Computed values

Formula & Symmetry & Case & Theory & Remark & Result & expt. \\
\hline
Cd1 F6 Pb1 & R$\bar{3}$, rhombohedral & - & DFT (PBEsol) & doubtful: two programs disagree under PBEsol & directionally averaged hole effective mass (harmonic mean) 6.692 m0; stiffness matrix element C11 -50.23 GPa; stiffness matrix element C12 202.6 GPa; stiffness matrix element C44 -118.4 GPa & - \\
LiGaSe2 & P-4m2 & - & PBEsol+D3(BJ) & - & formation energy -0.8 eV per atom & - \\
Al2 As4 In1 N7 & R3m, rhombohedral & - & DFT-LDA & doubtful: it includes the strain energy of another functional's geometry & formation energy -0.2 eV per atom & - \\
Br1 Cs1 O3 U1 & P2$_1$/m, monoclinic & uniaxially strained by +3% along [010] & r2SCAN meta-GGA & - & calculated minimum direct energy gap 2.063 eV & - \\
C$_8$H$_7$BrO$_2$Ru & P$\bar{1}$, triclinic & - & GW (G0W0@r2SCAN) & - & calculated minimum direct energy gap 4.919 eV & - \\
Au2 Nb1 & P6/mmm, hexagonal & biaxial ε$_∥$ = -4.5%, (11$\bar{2}$0) plane & r2SCAN meta-GGA & - & average volume per atom 16 Å³ per atom & unstrained Au2 Nb1 (P6/mmm): volume 16.89 Å³/atom (diffraction) \\
Na6CrFeSi2C2O14 & Pm & +1.5% shear strain between [010] and [100] & DFT (PBEsol) & not the ground state & highest spin moment of any atom 3.848 Bohr magnetons; strain energy per atom 0.257 meV/atom; shear stress τ 0.476 GPa & - \\
In2B2NAs3 & Amm2 & at 6 GPa & HSEsol & - & calculated bandgap energy 0.0 eV & - \\
La1 O1 Sn1 Sr2 & P4/mmm, tetragonal & - & r2SCAN meta-GGA & - & wavenumber of the lowest-lying optical phonon at the Brillouin zone centre (negative if imaginary) 87.10 cm-1 & - \\
Br1 Cl3 Ga1 Na1 & P1, triclinic & - & HSE06 hybrid DFT & - & calculated minimum direct energy gap 5.607 eV & - \\
Ba1 O7 Sn2 Zr1 & C2, monoclinic & - & AM05 & - & directionally averaged hole effective mass (harmonic mean) 2.041 m0 & - \\
Ba4Rh2AgAuN2 & P4/mmm & P4/mmm order with 0% unlike pairs & r2SCAN meta-GGA & - & average volume per atom 25 Å³ per atom & - \\